According to PBE+D3(BJ), SnCdO2 [P21/m] has a calculated smallest direct gap of 1.020 eV.
At the rVV10 level, Li5TaO5 [C2/m] (+1.5% uniaxial strain along [100], other dimensions held) shows a calculated smallest direct gap of 3.787 eV.
According to HSE06@PBE, 6H-SiC [P63mc] (+1.5% biaxial strain in the (0001) plane) has a calculated smallest direct gap of 4.164 eV. Experimentally, unstrained SiC (cubic, F-43m) has a smallest direct gap of 6.0 eV (300 K).
At the PBEsol level, SnSi5C6 [P3m1] (-2% uniaxial strain along [1-100]) shows a calculated smallest direct gap of 2.203 eV.
According to PW91, In2PAs [P3m1] (remark: doubtful: the gap is so narrow that the bands may be crossed or inverted) has a calculated smallest direct gap of 0.101 eV.
According to HSE03, BN [P-6m2] has a calculated smallest direct gap of 5.570 eV. In experiments on BN (hexagonal (h-BN), P63/mmc), the smallest direct gap is 6.45 eV (film, doped, 300 K, photocurrent excitation spectroscopy).
According to HSE06, Ge2Sb2Te5 [Cm] (remark: doubtful: the gap is so narrow that the bands may be crossed or inverted) has a calculated smallest direct gap of 0.198 eV. Experiment gives Ge2Sb2Te5 (hexagonal, P-3m1) an optical gap of 0.5 eV.
At the HSE06 level, ScAlN2 [P4/mmm] (+3% biaxial strain in the (100) plane, other dimensions held) shows a calculated smallest direct gap of 1.833 eV.
According to HSEsol, Al2PAs [R3m] has a calculated smallest direct gap of 2.928 eV.
At the HSE06@PBE level, MgZnO2 [R-3m] (-2% biaxial strain in the (0001) plane) shows a calculated smallest direct gap of 4.684 eV. Experiment gives MgZnO2 (alloy, P63mc) a band gap of 4.5 eV (film).
At the PBE0@PBE level, GeSi2N4 [Pm] (+2.4% biaxial strain in the (100) plane) shows a calculated smallest direct gap of 5.573 eV.
At the HSE06 level, α-GeTe shows a calculated smallest direct gap of 0.711 eV.
According to PBE0@PBE, W3MoSe4Te4 [Pmm2] (+2% uniaxial strain along [001]) has a calculated smallest direct gap of 1.883 eV.
At the vdW-DF-cx level, NaSi [C2/c] shows a calculated smallest direct gap of 1.196 eV.
According to PBEsol, CuTaS3 [Pnma] (+1.5% biaxial strain in the (001) plane, other dimensions held) has a calculated smallest direct gap of 0.481 eV. Experiment gives CuTaS3 (Pnma) an optical gap of 1.0 eV (roughly, at an unstated temperature, by diffuse reflectance, on a powder).
At the HSE06@PBE level, Cs4GaNbBr12 [R-3m] (+1% uniaxial strain along [1-100]) shows a calculated smallest direct gap of 1.836 eV.
According to LDA, fluorite ZrO2 has a calculated smallest direct gap of 3.716 eV. Measurements on ZrO2 (monoclinic, P21/c) find a smallest direct gap of 5.3 eV (electron energy loss spectroscopy).
At the r2SCAN level, zincblende AlAs (+2.25% shear strain between [110] and [001]) shows a calculated smallest direct gap of 2.521 eV. When unstrained AlAs (F-43m) is measured, the smallest direct gap is 3.0 eV (300 K).
At the r2SCAN level, GaP [R-3m] (+2.4% biaxial strain in the (0001) plane) shows a calculated smallest direct gap of 1.282 eV. When unstrained GaP (F-43m) is measured, the smallest direct gap is 2.78 eV (298 K, at zone centre).
At the HSEsol level, layered LiCoO2 [R-3m] shows a calculated smallest direct gap of 4.195 eV.
At the GW (G₀W₀@PBE) level, wurtzite GaAs [P63mc] shows a calculated smallest direct gap of 1.276 eV. As measured, GaAs (cubic, F-43m) has a band gap of 1.42 eV (direct).
According to PBE, Li3PS4 [I-42m] (at 5 GPa) has a calculated smallest direct gap of 2.877 eV.
According to PBE0, TiSiO4 [F-43m] has a calculated smallest direct gap of 6.777 eV.
At the HSE06@PBE level, Pb2CaWO6 [Fm-3m] shows a calculated smallest direct gap of 4.064 eV.